Calculated properties

| Crystal | Symmetry | Functional | Remark | Result | experiment |
|---|---|---|---|---|---|
| TeCl4 | C2/c | PBE0 | it relaxed far from the starting structure | atomic volume 39 Å³/atom | volume = 30.23 Å³/atom (diffraction) |
| Fe2Ge3 | P-4c2 | PBE | - | Fe spin moment 0.00 Bohr magnetons | - |